DFT results

## Au2InSn intermetallic (space group P4/mmm, #123), at the lattice parameters of Au2AgSn
DFT (LDA) results
density of states N(E) averaged over approximately EF ± 0.2 eV: 0.395 states/eV per atom

## CdFeC2O6 (space group R-3, #148), without spin polarization
hybrid DFT (HSE06) results
calculated bandgap energy: 3.76 eV

## gallium indium aluminum nitride (GaIn3AlN5) (space group Imm2, #44)
SevenNet-l3i5 (machine-learned potential) results
remark: without LO-TO splitting
highest optical phonon frequency at Γ: 653 cm^-1

## AgCu4NiSn2 intermetallic (space group Pmm2, #25)
MS1 results
remark: doubtful: it includes the strain energy of another functional's geometry
formation energy: -0.02 eV atom⁻¹

## U3RuRh2Sn3 intermetallic (space group P-6, #174), +1% (0001) biaxial strain
optB88-vdW results
magnetization M: 0.62 μB per atom

## Ba2CdSe2F2 (space group P-4m2, #115), +2.4% [100]/[001] shear strain
DFT-PBEsol results
reciprocal of the direction-averaged inverse hole effective mass: 0.765 m_0
median of the optical transition energies: 5.440 eV
E_strain: 1.374 meV per atom
shear stress: 0.755 GPa

## In3AlAs2Sb2 (space group Pmm2)
N12 results
θD from elastic constants: 238.5 K

## Pd5Ag2S (space group I4mm)
MS-B86bl results
formation energy: -0.03 eV atom⁻¹

## titanium platinum phosphide (TiPt5P) (space group P4/mmm, #123), +1% (001) biaxial strain
OFR2 results
atomic volume: 15.2 A^3/atom

## Hf4ZnGaN2 (space group P-6m2), +2% uniaxial strain along [11-20]
DFT-PBEsol results
atomic volume: 15.3 A^3/atom

## Sn3TaTeSe7 (space group Pm, #6)
rVV10 results
average Sn-site bond length (6 nearest neighbors): 2.850 Å

## VPtS3Se (space group P3m1), spins ferromagnetic
HSE06+D3(BJ) results
magnetization M: 0.17 μB per atom

## Nb3WAl2B2 (space group P3m1)
PET-OMat-S (machine-learned potential) results
C44: 124.7 GPa
Poisson's ratio from the Hill-averaged bulk and shear moduli: 0.247
polycrystalline longitudinal sound velocity: 6.202 km/s
transverse elastic wave velocity in the polycrystal: 3.593 km/s
θD from elastic constants: 481.2 K

## strontium titanium tin oxide (Sr3TiSnO7) (space group I4mm, #107)
rigid-ion Morse (force field) results
VRH shear modulus G: 67.75 GPa
aggregate Young's modulus Y (VRH): 172.9 GPa
C11: 225.6 GPa
C12: 76.02 GPa
C13: 83.27 GPa
C33: 220.9 GPa

## RbIBr2 (space group R-3m, #166), +2.4% uniaxial strain parallel to [0001]
DFT-PBEsol results
electron band mass: 0.74 m_0

## Zr2Hf2S7Se (space group Cm, #8), at 8 gigapascals
hybrid DFT (HSE06) results
atomic volume: 20.7 A^3/atom

## zinc tungsten oxide (ZnWO4) (space group P1, #1)
DFT-PBEsol results
atomic volume: 11.5 A^3/atom
measured: ZnWO4 (P2/c): volume 11.03 Å³/atom (diffraction)

## cadmium indium selenide (CdIn2Se4) (space group P-42m, #111), at the lattice parameters of MgIn2Se4
DFT (r2SCAN) results
bulk modulus B: 38 GPa

## PdNiPtSi2 (space group Pmc21), +1.2% biaxial strain in the (100) plane
rev-vdW-DF2 results
calculated bandgap energy: 0.00 eV

## MnGeO2 (space group Cmc21, #36), -2% (010) biaxial strain
PBEsol+DMFT results
maximum long-time d-shell magnetic moment in the paramagnetic phase: 4.757 μ_B
highest instantaneous on-site magnetic moment of the d electrons: 4.783 μ_B

## calcium rhodium germanide (CaRh3Ge2) (space group P6/mmm, #191)
MS1 results
remark: doubtful
density of states N(E) averaged over approximately EF ± 0.2 eV: 0.304 states/eV per atom

## Na4Y2ScInTe8 (space group C2/m, #12)
hybrid DFT (HSE06) results
calculated bandgap energy: 0.29 eV

## PtCoNi6 (space group Pmm2)
DFT (LDA) results
magnetization M: 0.75 μB per atom

## Pd6NiAg intermetallic (space group P4/mmm, #123), -0.5% uniaxial strain parallel to [001]
EAM (force field) results
E_strain: 0.084 meV per atom
tension-positive uniaxial stress: -0.365 GPa